First-principles data

1. Sn2W2S7Se (space group No. 6): r²SCAN+D3(BJ) volume per atom 21.2 Å3/atom
2. InNdSr2 (space group No. 225): MACE-MPA-0 (machine-learned potential) volume per atom 36.6 Å3/atom
3. VNb5Ta2N8 (space group No. 156), pressure: 9 GPa: r2SCAN meta-GGA volume per atom 12.3 Å3/atom
4. NiNa2Cl4 (space group No. 141), FM ordering: r2SCAN meta-GGA volume per atom 22.9 Å3/atom
5. B2 CoAl: DFT-LDA volume per atom 11.0 Å3/atom
6. SiSn (space group P63mc): GGA-PBE volume per atom 27.8 Å3/atom
7. Ga2InScO6 (space group No. 164): MACE-MPA-0+D3(BJ) (machine-learned potential) volume per atom 11.5 Å3/atom
8. YFe6Ga6 (space group Immm): GGA-PBE volume per atom 14.2 Å3/atom
9. Ni3Sn2Bi2 (space group C2/m), +3% biaxial strain in the (001) plane: GGA-PBEsol volume per atom 19.5 Å3/atom
10. Ru9Mo (space group No. 187): PET-OMat-S (machine-learned potential) volume per atom 14.0 Å3/atom
11. ZrSe2 (space group No. 137): MACE-MPA-0 (machine-learned potential) volume per atom 24.4 Å3/atom
12. LaTaO4 (space group Cmmm): WC volume per atom 14.7 Å3/atom [lab value: LaTaO4 (Cmc21): volume = 13.61 Å³/atom (diffraction)]
13. ZrO2 (space group No. 12): SevenNet-l3i5 (machine-learned potential) volume per atom 15.4 Å3/atom [lab value: ZrO2 (P21/c): volume = 11.72 Å³/atom (diffraction)]
14. hexagonal close-packed Zn, +2% [0001] uniaxial strain: GGA-PBE volume per atom 15.6 Å3/atom [lab value: unstrained Zn (P63/mmc): volume = 15.21 Å³/atom (diffraction)]
15. SnMgSb2 (space group No. 160): r2SCAN meta-GGA volume per atom 34.8 Å3/atom
16. Ti3HfSi4 (space group No. 6), -4.5% [100] uniaxial strain: GGA-PBEsol volume per atom 14.8 Å3/atom